Formula & Symmetry & System & Method & Remark & Result & expt. \\
\hline
Cr₃Ni₃SiP₂ & P6̄2m & - & r²SCAN & - & cell volume per atom 12 Å^3/atom & - \\
1T-RhTe₂ & - & - & r2SCAN+rVV10 & - & magnetic moment 0.0 μB per atom & - \\
Cs₃Pb₄O₆ & R3 & - & r²SCAN & - & maximum local magnetic moment 0.14 Bohr magnetons; saturation magnetization 0.03 T; magnitude of the spin polarisation P at the Fermi energy 37 %; ferromagnetic stabilization energy relative to the lowest competing magnetic order 9 meV per magnetic atom & - \\
NaNiF₂ & P4/mmm & - & HSE06 & - & theoretical direct band gap 2.13 eV & - \\
TlSr₂CoO₅ & P4/mmm & - & r²SCAN & the magnetic order is undecided & magnetic moment 0.3 μB per atom & - \\
Na₂Ti₅O₈N₂ & Cm & - & HSE06 & - & theoretical bandgap 3.3 eV & - \\
Mn₄AsCl₅ & Cmmm & - & r2SCAN+U fit to orders & - & θCW (fit to energies of magnetic configurations) -175 K & - \\
CaCdF₄ & R3̄m & - & r²SCAN & - & magnetic moment 0.0 μB per atom & - \\
La₃PbB & Pm3̄m & - & r²SCAN & - & magnetic moment 0.0 μB per atom & - \\
ScCo₂Zn & Fm3̄m & - & r²SCAN & - & crystallographic density Dx 7.05 g/cm^3; atomisation energy per atom 3.82 eV per atom; Fermi-level density of states 0.608 per eV per atom & - \\
Zr₃AlN & Cmcm & - & r²SCAN & - & K0 146 GPa & - \\
NaMgP & P4̄3m & - & HSEsol & - & theoretical bandgap 2.5 eV & - \\
BaPd & Pm-3m & - & PBE & - & cell volume per atom 30 Å^3/atom & - \\
Rb₃Cu₃As₂ & R3̄m & - & HSE06 & - & theoretical direct band gap 2.07 eV; crystallographic density Dx 4.42 g/cm^3; formation energy with respect to competing phases -49 meV atom⁻¹ & - \\
LiLuSe₂ & R3̄m & - & HSE06 & - & theoretical direct band gap 3.87 eV; crystallographic density Dx 6.35 g/cm^3; formation energy with respect to competing phases -54 meV atom⁻¹ & - \\
TlAlSi₂S₆ & I4/mcm & - & HSE06 & - & theoretical direct band gap 3.66 eV & - \\
Au₂In & Pnma & treated as non-magnetic & r²SCAN & - & formation energy -0.2 eV per atom & - \\
infinite-layer LaNiO₂ & - & - & r2SCAN linear response, mean field & - & mean-field T_N from linear-response exchange constants 352 K & - \\
FeInGe₂O₇ & C2 & - & r2SCAN+U & - & formation energy -1.9 eV per atom & - \\
LuBiSe3 & R3m & - & r²SCAN & - & ion-clamped dielectric constant (r²SCAN) 10.05 & - \\
RbInH₂ & I4₁/amd & - & r²SCAN & - & magnetic moment 0.0 μB per atom & - \\
KLaSiS₄ & P2₁/m & - & r²SCAN & - & cell volume per atom 26 Å^3/atom & - \\
Sr₂VWO₆ & I4/m & - & r2SCAN+U & - & maximum local magnetic moment 1.48 Bohr magnetons; saturation magnetization 0.00 T & - \\
AcSI & P2₁/c & - & r²SCAN & - & formation energy -2.3 eV per atom & - \\
CaSnN₂ & R3̄m & - & r²SCAN & - & ion-clamped dielectric constant (r²SCAN) 6.68 & - \\
RbYSc₂Se₅ & P2₁/m & - & r2SCAN+rVV10 & - & formation energy -2.0 eV per atom & - \\
K₂Li₃MnS₄ & Ibam & - & r²SCAN & - & magnetic moment 0.0 μB per atom & - \\
LiCo₂P & Fm3̄m & - & PBE & - & cell volume per atom 10 Å^3/atom & - \\
Ni6Ge2C & P-62m & - & r²SCAN & - & magnetic moment 0.0 μB per atom & - \\
HgPt2I6 & P1 & - & HSE06 & - & theoretical bandgap 1.7 eV & - \\
vacancy-ordered double perovskite Cs₂TiCl₆ & - & - & r²SCAN & - & cell volume per atom 31 Å^3/atom & volume = 29.64 Å³/atom (diffraction) \\
PdPtBe₂ & P4/mmm & - & r²SCAN & - & crystallographic density Dx 11.80 g/cm^3; formation energy with respect to competing phases 8 meV atom⁻¹; atomisation energy per atom 5.03 eV per atom; Fermi-level density of states 0.24 per eV per atom & - \\